Formula, Symmetry, Case, Theory, Remark, Result, experiment
NiFe, Imma, -, RPBE, -, magnetic moment 1.65 μB/atom, "Fe0.5Ni0.5 (alloy, Fm-3m): saturation moment per atom 1.65 μB (magnetisation)"
SnGe3, P-3m1, biaxially strained by +1.5% in the (0001) plane, DFT-PBEsol, -, strain normal to the (0001) plane -0.625 %, -
WZ indium(III) arsenide, -, -, DFT (r2SCAN), -, volume 28.5 Å³/atom, InAs (F-43m): volume 27.79 Å³/atom (diffraction)
Nb2S5, I4/mmm, -, MACE-MPA-0 (machine-learned potential), -, lowest optical phonon at the zone centre (negative if imaginary) -94.27 cm⁻¹, -
Li7NaO4, Cm, -, rev-vdW-DF2, -, electron effective mass 0.66 m_e, -
Ge2Ga2Se5, P-3m1, -, rev-vdW-DF2, -, density of states within about 0.2 eV of the Fermi level 0.191 states/eV per atom, -
Hf2PbBaO6, P4/mmm, at 2.5 GPa, HSE06@PBE, -, theoretical band gap 4.90 eV, -
Ti2BiAlO6, P4/mmm, at 7.5 GPa, DFT-PBEsol, -, volume 11.3 Å³/atom, -
HfZrGe2O8, Pmmm, +1% biaxial strain in the (001) plane, DFT-PBE, -, volume 11.7 Å³/atom, -
Ga2AsP, Cm, -, HSE06@PBE, -, theoretical smallest direct gap 1.757 eV, "GaP0.5As0.5 (alloy, F-43m): smallest direct gap 2.04 eV (polycrystal, 1e+17 carriers per cm³, 300 K, electroreflectance)"
TaScSr2O6, Pmm2, -, DFT (LDA), doubtful, electron effective mass 0.40 m_e, -
titanium(IV) sulfide, P-3m1, -, PBE+D3(BJ), -, lattice constant a 3.357 Å; lattice constant c 5.519 Å; density 3.451 g/cm³; mean distance to the nearest neighbour 2.409 Å, "a = 3.407, c = 5.695 Å (C6 (CdI2 type), 298 K, near-stoichiometric, slightly Ti-rich), density 3.22 g/cm³ (approximate)"